Experiment gives Se (phase not stated) a band gap of 1.86 eV (single crystal, indirect). At the optB88-vdW level, monoclinic Se (space group C2) shows a computed band gap of 0.64 eV.
At the HSE06@PBE level, orthorhombic AuHO2 (space group Pmn21) shows a computed band gap of 2.75 eV.
In the lab, CdTe (F-43m) shows a band gap of 1.4 eV (p-type electrode). According to HSE06@PBE, zinc-blende CdTe has a computed band gap of 1.48 eV.
In experiments on Zn3WN4 (Pmn21), the band gap is 4.0 eV (powder, diffuse reflectance). At the GGA-PBE level, Zn3WN4 (space group Pmn21) shows a computed band gap of 2.58 eV.
At the GGA-PBEsol level, orthorhombic ordered RbSnCl2.5Br0.5 (space group Cmmm) shows a computed band gap of 0.59 eV.
At the HSE level, orthorhombic Al2GaAs3 (space group Cmc21) shows a computed band gap of 2.02 eV.
According to revPBE+D3(BJ), trigonal LiCaGaAs2 (space group P3m1) has a computed band gap of 0.00 eV.
According to rSCAN, the (101) surface plane of tetragonal CuO (space group P42/mmc) (15.1 Å film) has a computed band gap of 0.00 eV.
At the LDA level, rhombohedral GeScSbTe4 (space group R3m) shows a computed band gap of 0.32 eV.
At the HSE06@PBE level, monoclinic BaSnO2 (space group P21/c) shows a computed band gap of 2.17 eV.
At the HSE06@PBE level, the (11-20) surface of AlBN2 (space group P3m1) (7.1 Å film) shows a computed band gap of 3.68 eV.
At the GGA-PBE level, cubic SnZr3O4F6 (space group Fm-3m) shows a computed band gap of 2.17 eV.
At the HSE06@PBE level, the (100) surface of alpha-CdSO4 (space group Pmn21) (13.1 Å film) shows a computed band gap of 4.63 eV.
In the lab, bulk Cs2TeCl6 (Fm-3m) shows an optical gap of 2.51 eV (powder, optical absorption edge). At the HSE06@PBE level, the (111) surface plane of cubic Cs2TeCl6 (space group Fm-3m) (11.6 Å film) shows a computed band gap of 3.28 eV.
At the r²SCAN level, the (10-10) surface plane of hexagonal TiS (space group P63/mmc) (8.5 Å film) shows a computed band gap of 0.00 eV.
Experimentally, bulk InSbSe3 (Pnma) has a band gap of 0.92 eV (optical measurement). According to HSE06@PBE, an atomically thin sheet of rhombohedral InSbSe3 (space group R3m) (2 layers) has a computed band gap of 0.85 eV.